Crystal, Symmetry, lab value, Method, Enthalpy of formation [eV per atom]
Ca3PCl3 perovskite, -, -, r²SCAN, -2.32
NdMg3, "Fm-3m, #225", -, r²SCAN, -0.14
Rb2KAlP2, "Ibam, #72", -, r2SCAN+rVV10, -0.63
LaPtAs, I41md, -, r2SCAN+rVV10, -1.44
TlNiF6, P-1, -, PBE+U, -1.95
Li10Hg2S7, "Fmm2, #42", -, LDA, -1.14
CoTeO4, "Pnc2, #30", -, r2SCAN+U+rVV10, -1.23
GdAuIn, "P-62m, #189", -, r²SCAN, -0.82
KTaSe3, "Pna2_1, #33", -, r2SCAN+rVV10, -1.09
barium monoferrite, "C2, #5", -, r2SCAN+rVV10, -2.18
BaV2(P2O7)2, P-1, -, r2SCAN+U, -2.71
LiMg3PbBi, "Pmm2, #25", -, r²SCAN, -0.33
MgAl6P6Te, "P6_3, #173", -, r²SCAN, -0.72
UTi2H6, "R3, #146", -, r²SCAN, -0.46
half-Heusler ZrNiBi, -, -, PBE, -0.33
Lu2TiO5, "Pnma, #62", -, HSE06, -3.54
AgCuZnF6, "R-3, #148", -, r²SCAN, -1.86
calcium borohydride, "P-4m2, #115", -, r²SCAN, -0.39
CsK2MoF6, "F-43m, #216", -, r2SCAN+U, -2.99
CsH2AsO4, Fdd2, -, PBE, -1.38
calcium ferrite, "R-3, #148", CaFe2O4 (Pnma): formation enthalpy -1530.9 kJ/mol (298 K), r2SCAN+U, -2.13
NiAl2CrO6, P1, -, r2SCAN+U, -2.52
B33 zirconium cobalt, -, "ZrCo (Pm-3m): formation enthalpy -71.6 kJ/mol, or -0.371 eV/atom (298 K, direct synthesis calorimetry)", r²SCAN, -0.21
Sr2Fe3NiAs4, "Ccce, #68", -, r²SCAN, -0.66
Fe7RhN2, "Fm-3m, #225", -, r²SCAN, -0.10
KTlAl2O4, R-3m, -, r²SCAN, -2.53
Na2CrMoS4, "R-3m, #166", -, r²SCAN, -1.11
BeB2O3F2, "R3, #146", -, PBE, -2.62
Cs3Ni2AsO2(AsO4)2, "P1, #1", -, r2SCAN+U, -1.64
Li3Mn2ReO6, "C2/m, #12", -, r2SCAN+U, -2.01
Yb2ZrS4, I4/mmm, -, BEEF-vdW, -1.84
K7NaBaCu, "P-3m1, #164", -, r²SCAN, 0.01